compound & symmetry & system & method & remark & result & observed \\
\hline
GaAl$_{2}$B$_{2}$As$_{5}$ & R3m & - & N12 & - & mean electron effective mass 0.11 m_e & - \\
AgAuGa2Se8 & P-1 & - & MACE-MPA-0 (machine-learned potential) & - & lowest optical phonon at the zone centre (negative if imaginary) 35.51 cm⁻¹ & - \\
ordered Ta$_{0.6}$Nb$_{0.4}$C & Immm & biaxial ε$_{∥}$ = +2.25%, (010) plane & HSE06 & - & density of states within about 0.2 eV of the Fermi level 0.298 states/eV per atom & - \\
intermetallic CoPt$_{7}$ & Fm$\bar{3}$m & biaxial ε$_{∥}$ = -1%, (001) plane & PBEsol & - & volume 14 Å³/atom & - \\
scandium nickel aluminum silicide Sc$_{2}$Ni$_{4}$AlSi$_{3}$ & P$\bar{4}$m2 & [110]–[001] shear strain: +1.12% & r2SCAN & - & computed band gap 0.0 eV & - \\
intermetallic CoNi & C2/m & - & r2SCAN & - & volume 11 Å³/atom & - \\
TaNi3 & Pmmn & - & r2SCAN & - & density of states within about 0.2 eV of the Fermi level 0.587 states/eV per atom & - \\
Bi2O2Se & I4/mmm & - & r2SCAN & - & volume 19 Å³/atom & volume = 18.49 Å³/atom (diffraction) \\
niobium tantalum indium carbide NbTaInC & P$\bar{3}$m1 & - & r2SCAN & - & density of states within about 0.2 eV of the Fermi level 0.408 states/eV per atom; shear modulus (Hill average) 107.0 GPa; Young's modulus (Hill average) 267.0 GPa; elastic constant C11 310.1 GPa; elastic constant C12 83.52 GPa; elastic constant C13 126.4 GPa & - \\
Mo$_{4}$GaTe$_{4}$Se$_{4}$ & F$\bar{4}$3m & biaxial ε$_{∥}$ = +0.75%, (001) plane & HSE06 & - & net magnetic moment 0.1 μB/atom & - \\
barium strontium titanium oxide Ba$_{2}$SrTi$_{3}$O$_{9}$ & Amm2 & - & LDA & doubtful: it includes the strain energy of another functional's geometry & formation energy -3.6 eV/atom & - \\
AuCrTe2 & Cm & - & N12 & not the ground state & density of states within about 0.4 eV of the Fermi level 0.399 states/eV per atom; largest spin moment on one atom 2.887 μB & - \\
titanium hafnium vanadium oxide TiHf$_{2}$VO$_{8}$ & C222 & biaxial ε$_{∥}$ = -1%, (100) plane & WC & - & density of states within about 0.4 eV of the Fermi level 0.282 states/eV per atom; spin polarisation near the Fermi level 94.12 %; largest spin moment on one atom 0.914 μB & - \\
gold silver antimonide Au$_{5}$AgSb & P4/mmm & - & r2SCAN & - & density of states within about 0.2 eV of the Fermi level 0.392 states/eV per atom & - \\
intermetallic Nb$_{2}$Ni$_{2}$Zn$_{3}$ & C2/m & - & MACE-MPA-0 (machine-learned potential) & - & shear modulus (Hill average) 57.13 GPa; Young's modulus (Hill average) 150.8 GPa; Poisson's ratio (Hill average) 0.320; longitudinal speed of sound in a polycrystal 5.112 km/s; transverse speed of sound in a polycrystal 2.632 km/s; elastic Debye temperature 361.0 K & - \\
TiCo4Al3 & I4/mmm & at 6 GPa & PBEsol & - & volume 11 Å³/atom & - \\